Task: estimate the revPBE+D3 result for γ'-MoC (P63/mmc).
Answer: unit-cell parameter a 2.965 angstrom and c-axis lattice parameter 10.671 angstrom
In the lab, it shows a = 2.932, c = 10.97 Å (γ', TiP type, probably stabilised by oxygen or other impurities).

Q: What does LAK give for L12 NbRh3?
A: The unit-cell parameter a is 3.924 angstrom.
In the lab, it shows a = 3.857 Å (diffraction).

Q: What does rVV10 give for zinc-blende CdS (#216)?
A: The unit-cell parameter a is 5.935 angstrom.
When it is measured, a = 5.82 Å (cubic, X-ray diffraction).

Task: estimate the AM05 result for AlB2-type CrB2 (#191).
Answer: unit-cell parameter a 2.982 angstrom and c-axis lattice parameter 2.860 angstrom
Measurements on it find a = 2.969 Å (hexagonal).